With PBEsol+DMFT, we obtain for FeCoZn in I4mm a largest lasting moment of a d shell in the paramagnet of 2.141 μB and a largest instantaneous moment of a d shell of 2.482 μB. Calculations on a Zn dopant on a Pt site (Zn_Pt) (7-fold site) in Nb4Pt5Sn5 intermetallic in P1 (1 in 10) with SOGGA11 (remark: doubtful: it includes the strain energy of another functional's geometry) yield a substitution energy of 3.48 eV. Calculations on Na substituting for La (site 1 of 2) in La2W2O9 in P-1 (1 in 4) with HSE yield a calculated widest gap near the Fermi level of 2.312 eV, a calculated gap between filled and empty levels of 2.266 eV, a net spin moment of the cell of 0.000 μB and a largest spin moment on one atom of 0.785 μB. With GGA-PBEsol, we obtain for a Ca dopant on a Mg site (Ca_Mg) in Mg2AuAg intermetallic in P4/mmm (1 in 16) a density of states within about 0.4 eV of the Fermi level of 0.294 states/eV per atom. Calculations on a Na dopant on a Ga site (Na_Ga) in wolframite-type gallium orthotantalate (1 in 4) with SevenNet-l3i5 (machine-learned potential) yield a substitution energy of 4.19 eV. With HSE, we obtain for a Cr dopant on a Mn site (Cr_Mn) in TiW2Mn intermetallic in F-43m (1 in 8) (remark: doubtful: it includes the strain energy of another functional's geometry) a substitution energy of -0.40 eV. Calculations on a Pt dopant on a Fe site (Pt_Fe) in scandium iron phosphide ScFe4P2 in P42/mnm (1 in 16) with r²SCAN+rVV10 yield a density of states within about 0.4 eV of the Fermi level of 0.543 states/eV per atom, a spin polarisation near the Fermi level of -33.36 %, a net spin moment of the cell of 37.46 μB and a largest spin moment on one atom of 2.752 μB. Calculations on the calcium vanadium oxide CaV2O5 in Cmcm with r²SCAN yield a volume of 14.4 Å³ per atom. With r²SCAN+D4, we obtain for a (010) slab of Cs2 S1 Te2 Zn2 in C2/m (11.0 Å film) an ionization potential of 4.57 eV. With r²SCAN+D3(BJ), we obtain for a neutral Te antisite on the Se site (Te_Se) (site 4 of 4) in Pt3 S1 Se4 Te1 in P3m1 (36-atom cell) a density of states within about 0.4 eV of the Fermi level of 0.235 states/eV per atom. With r²SCAN+D3(BJ)+SOC, we obtain for Ba4Rh2Ag in I-42d a density of states within about 0.4 eV of the Fermi level of 0.485 states/eV per atom. Calculations on a (11-20) slab of BaPdAgZn intermetallic in R3m (9.0 Å film) with r²SCAN yield a work function of 3.13 eV. With r²SCAN, we obtain for Ag4CuAuN2Te8 in P-4 a volume of 26.2 Å³ per atom. Calculations on delta-lithium metaaluminate with PBEsol+D3(BJ) (remark: doubtful: it includes the strain energy of another functional's geometry) yield a formation energy of -2.91 eV per atom. In experiments on LiAlO2 (phase not stated), the formation enthalpy is -1188.7 kJ/mol (298 K). With GGA-PBEsol, we obtain for the iron sulfide Fe3S in I-4 a calculated band gap of 0.00 eV. With GGA-PBEsol, we obtain for a neutral Ta antisite on the Mo site (Ta_Mo) (site 3 of 3) in ordered Ta0.2Nb0.8Mo in P4/mmm (40-atom cell, from the pure elements) a formation energy of 0.25 eV. With LDA (VWN), we obtain for the (110) surface of ScPd2Ga in Fm-3m (20.0 Å film) a density of states within about 0.2 eV of the Fermi level of 0.537 states/eV per atom. Calculations on a neutral Cu vacancy (site 2 of 6) in Mg3Cu8Zn in Cm (36-atom cell, from the pure elements) with r²SCAN yield a formation energy of 1.17 eV. With HSE, we obtain for the (110) surface of Ga2SiS in I-42d (7.8 Å film) an ionization potential of 5.55 eV. Calculations on lead palladium oxide in Imma with r²SCAN yield a lattice constant a of 5.464 Å, a lattice constant b of 9.456 Å and a lattice constant c of 4.714 Å. In the lab, it shows a = 5.46 Å (powder XRD, on the paper's own axes). With OFR2, we obtain for a N dopant on a C site (N_C) in hafnium zirconium carbide HfZrC in P3m1 (1 in 9) a substitution energy of -2.02 eV. Calculations on an ultrathin sheet of Hf2 S4 Se2 Zr1 in C2 (1 layer) with HSEsol yield an ionization potential of 6.69 eV. Calculations on the (10-10) surface of Ba2SrAu6 in P6/mmm (14.3 Å film) with PET-OMAD-S (machine-learned potential) yield a surface energy of 0.71 J/m². With r²SCAN, we obtain for ordered Hf0.25Ti0.75N in C2/m a density of states within about 0.4 eV of the Fermi level of 0.406 states/eV per atom.